LiSiON in No. 29
functional: DFT-r2SCAN
shear modulus: 90 GPa
Young's modulus: 213 GPa

Ag2HgSiO4 in No. 42, (010)-oriented surface
functional: DFT-r2SCAN
ionization potential: 6.16 eV

Sc3Zr2N4 in No. 166, (0001)-oriented surface
functional: DFT-r2SCAN
surface energy: 1.51 J/m²

PdAu2 in C2/m
functional: DFT-r2SCAN
net magnetic moment: 0.00 μB per atom

Cd3ZnSe4 in No. 215
functional: DFT-HSE06
volume: 27.4 Å³ per atom

YInN2 in Pna21
functional: DFT-HSE06
volume: 16.6 Å³ per atom

Sr4CdO5 in I4/m
functional: DFT-HSE06
computed band gap: 3.68 eV

YZrN2 in R-3m
functional: DFT-r2SCAN
spread of the superconducting gap over the Fermi surface in r2SCAN, with any correction for spin-orbit coupling: 41 %
London penetration depth without defects in r2SCAN, with any correction for spin-orbit coupling: 39 nm
coherence length without defects in r2SCAN, with any correction for spin-orbit coupling: 461 nm
product of λ and the phonons' mean square energy in r2SCAN, with any correction for spin-orbit coupling: 909 meV²
logarithmic mean energy of the phonons that couple in r2SCAN, with any correction for spin-orbit coupling: 37.5 meV

Sc5Ge4 in No. 62, treated as non-magnetic
functional: DFT-r2SCAN
formation energy: -0.93 eV per atom

NdCoSi in No. 129
functional: r2SCAN, with independent particles
film's extinction coefficient k at 248 nm: 2.09
film's refractive index n at 248 nm: 2.25

SrFe(PO4)F2 in No. 14
functional: r2SCAN+U
volume: 12.2 Å³ per atom
experimental value: volume 12.12 Å³/atom (diffraction)

InB3O6 in No. 72
functional: DFT-HSE06
computed band gap: 4.28 eV

TaSb3O8 in Pc
functional: r2SCAN+rVV10
density: 7.10 g/cm³
energy above competing phases: 0 meV/atom
cohesive energy: 5.27 eV/atom

Hf2SnN MAX phase in P63/mmc
functional: DFT-r2SCAN
density: 12.24 g/cm³
energy above competing phases: 65 meV/atom
cohesive energy: 6.28 eV/atom
states at Fermi level: 0.37 per eV per atom

CaZnGa in No. 44
functional: DFT-r2SCAN
product of λ and the phonons' mean square energy in r2SCAN, with any correction for spin-orbit coupling: 86 meV²
logarithmic mean energy of the phonons that couple: 13.6 meV

MgCdSi2P4 in No. 82
functional: r2SCAN+rVV10
volume: 20.9 Å³ per atom

La6Ge2AsTe3 in No. 12
functional: r2SCAN+rVV10
volume: 32.2 Å³ per atom

NiHfF6 in No. 148
functional: DFT-r2SCAN
formation energy: -3.38 eV per atom

Sc2ZrCo9 in R-3m, (01-12) surface
functional: DFT-r2SCAN
surface energy: 2.12 J/m²

Ba4Ga4SnSe12 in No. 114
functional: r2SCAN+rVV10
bulk modulus: 36 GPa

Ti2GaAl in P4/mmm
functional: DFT-r2SCAN
formation energy: -0.49 eV per atom

YAgIn2 in No. 139
functional: DFT-r2SCAN
phonon-limited resistivity at 300 K along the best direction in r2SCAN: 14.42 μΩ cm

BeCdSn2As4 in No. 82
functional: r2SCAN+rVV10
bulk modulus: 64 GPa

La2UTc2 in No. 127, (001)-oriented surface
functional: r2SCAN+rVV10
surface energy: 0.63 J/m²